| Formula | Space group | System | expt. | Functional | Remark | Formation energy per atom [eV/atom] |
|---|---|---|---|---|---|---|
| Ge2Sb2SeTe4 | Cm | - | - | MACE-MPA-0 (machine-learned potential) | - | -0.11 |
| Cu3AsSe3 | R3c | - | Cu3AsSe3 (phase not stated): formation enthalpy -151.5 kJ/mol, or -0.2243 eV/atom (298 K, EMF) | PBEsol | - | -0.06 |
| Nb3C2 | P63/mmc | - | - | PBEsol | - | -0.42 |
| tantalum arsenide TaAs2 | I4/mmm | - | - | PBE | - | -0.23 |
| gamma-GeTe | Pnma | - | GeTe (R3m): formation enthalpy -49.6 kJ/mol (at 298 K) | rev-vdW-DF2 | - | -0.09 |
| zinc cadmium rhodium oxide ZnCdRh4O8 | F-43m | - | - | WC | doubtful: it includes the strain energy of another functional's geometry | -0.86 |
| copper aluminum sulfide CuAlS2 | Amm2 | - | - | PET-MAD-S 1.6 (machine-learned potential) | doubtful: it includes the strain energy of another functional's geometry | -0.59 |
| HfSiGe2 | P-4m2 | - | - | PBEsol | - | 0.40 |
| Fe2CO | R-3m | ferromagnetic order | - | r2SCAN | doubtful: it includes the strain energy of another functional's geometry | -0.23 |
| Ti8CN3 | P2/m | - | - | PBE | doubtful: it includes the strain energy of another functional's geometry | -1.28 |
| HfTiSiGe | Pm | - | - | r2SCAN+rVV10 | doubtful: it includes the strain energy of another functional's geometry | -0.74 |
| yttrium tantalum oxide Y2Ta2O9 | C2/m | - | - | PBE | doubtful: it includes the strain energy of another functional's geometry | -2.79 |
| BiNb2AsS4 | P-3m1 | - | - | revPBE | doubtful: it includes the strain energy of another functional's geometry | -0.66 |
| calcium zirconium titanium oxide Ca2ZrTiO6 | I4/m | - | - | PBE | - | -3.18 |
| CoNi3GeSi3 | Pm | - | - | r2SCAN+rVV10 | doubtful: it includes the strain energy of another functional's geometry | -0.43 |
| CsCl-type RuSi | Pm-3m | - | RuSi (phase not stated): formation enthalpy -15.9 kcal/mol, or -0.345 eV/atom (298 K) | PBEsol | doubtful: it includes the strain energy of another functional's geometry | -0.70 |